Within DFT (r2SCAN), K2ZrPoO6 (No. 225) is found to have an a of 8.242 Å, a mass density of 5.628 g cm⁻³ and a mean NN distance of 2.216 Å. In experiments on LiLa2RuO6 (P21/c), a = 5.553, b = 5.601 Å (295 K, powder X-ray diffraction, on the paper's own axes). Within DFT (r2SCAN), double perovskite LiLa2RuO6 (+2.4% biaxial strain in the (001) plane) is found to have an a of 5.678 Å, a b-axis lattice constant of 5.783 Å, a unit-cell parameter c of 9.563 Å, a mass density of 6.329 g cm⁻³, a mean NN distance of 2.063 Å and a min. La–1NN distance of 2.431 Å. Within r2SCAN+rVV10, PbClI (No. 62) (remark: doubtful: two programs disagree under rev-vdW-DF2) is found to have an a of 8.146 Å. Within DFT-PBEsol, ScTiCu4Ga2 (No. 123) is found to have an a of 4.426 Å, a unit-cell parameter c of 5.839 Å, a mass density of 7.062 g cm⁻³ and a mean NN distance of 2.639 Å. Pb7S6Te (No. 166) was studied in DFT (r2SCAN), where its a equals 4.281 Å, its unit-cell parameter c equals 73.33 Å, its mass density equals 7.579 g cm⁻³ and its mean NN distance equals 3.010 Å. Experimentally, Zr0.5Ti0.5O2 (orthorhombic, Pbcn) at ambient pressure has a density of 5.15 g/cm³ (theoretical density from unit cell). ordered Zr0.5Ti0.5O2 (No. 109) (at 9 GPa) was studied in DFT-PBEsol, where its a equals 6.578 Å, its unit-cell parameter c equals 6.148 Å, its mass density equals 5.070 g cm⁻³, its mean NN distance equals 1.944 Å, its min. Zr–1NN distance equals 2.029 Å and its distance from zirconium to the furthest atom in its first coordination sphere equals 2.080 Å. Co2Pt2Ni3 (No. 166) was studied in DFT-PBEsol, where its a equals 2.602 Å, its unit-cell parameter c equals 43.26 Å, its mass density equals 13.44 g cm⁻³, its mean NN distance equals 2.486 Å, its min. Pt–1NN distance equals 2.602 Å and its distance from platinum to the furthest atom in its first coordination sphere equals 2.639 Å. Within r2SCAN+D3(BJ), C14H22Cl2Cu2N4O2 (No. 2) (at 6 GPa) is found to have an a of 3.592 Å, a b-axis lattice constant of 7.984 Å, a unit-cell parameter c of 12.33 Å, a mass density of 2.288 g cm⁻³, a mean NN distance of 1.225 Å and a min. N–1NN distance of 1.337 Å. Within DFT (r2SCAN), BaZn2As2 (No. 164) (+1% biaxial strain in the (0001) plane) is found to have an a of 4.325 Å, a unit-cell parameter c of 7.554 Å, a mass density of 5.671 g cm⁻³, a mean NN distance of 2.720 Å, a min. Zn–1NN distance of 2.576 Å and a distance from zinc to the furthest atom in its first coordination sphere of 2.590 Å. In experiments on C2H8N6NiS2 (P21/c), a = 9.381, c = 6.057 Å (293 K, X-ray diffraction, on the paper's own axes). Within r2SCAN+rVV10, C2H8N6NiS2 (P21/c) (at 2 GPa) is found to have an a of 9.160 Å, a b-axis lattice constant of 6.629 Å, a unit-cell parameter c of 5.683 Å, a mass density of 2.322 g cm⁻³, a mean NN distance of 1.205 Å and a min. S–1NN distance of 1.760 Å. As measured, FeB4 (orthorhombic Pnnm) has a = 4.579, b = 5.298, c = 2.999 Å (single crystal X-ray diffraction, on the paper's own axes). FeB4 (Pnnm) (+2% uniaxial strain along [010]) was studied in DFT (r2SCAN), where its a equals 4.490 Å, its b-axis lattice constant equals 5.359 Å, its unit-cell parameter c equals 2.987 Å, its mass density equals 4.579 g cm⁻³, its mean NN distance equals 1.772 Å and its min. Fe–1NN distance equals 2.000 Å. RbSeO2F (No. 11) (-0.8% biaxial strain in the (001) plane) was studied in hybrid DFT (HSE06), where its a equals 4.621 Å, its b-axis lattice constant equals 6.279 Å, its unit-cell parameter c equals 7.622 Å, its mass density equals 3.392 g cm⁻³, its mean NN distance equals 1.946 Å and its min. F–1NN distance equals 1.862 Å. HfPdAu6 (No. 12) (C2/m order with 50% unlike pairs) was studied in DFT (r2SCAN), where its a equals 9.111 Å, its b-axis lattice constant equals 4.122 Å, its unit-cell parameter c equals 8.429 Å, its mass density equals 17.47 g cm⁻³ and its mean NN distance equals 2.867 Å. CsOsBr6 (No. 166) was studied in hybrid DFT (HSE06), where its a equals 7.385 Å, its unit-cell parameter c equals 19.92 Å, its mass density equals 4.248 g cm⁻³, its mean NN distance equals 2.671 Å, its min. Cs–1NN distance equals 4.155 Å and its distance from cesium to the furthest atom in its first coordination sphere equals 4.155 Å. Within DFT (r2SCAN), PdHgIn4 (No. 123) is found to have an a of 4.615 Å, a unit-cell parameter c of 6.848 Å, a mass density of 8.724 g cm⁻³ and a mean NN distance of 2.817 Å. Within DFT (r2SCAN), ordered Al0.8Ga0.2As (No. 82) is found to have an a of 8.974 Å, a unit-cell parameter c of 5.676 Å, a mass density of 4.012 g cm⁻³ and a mean NN distance of 2.457 Å.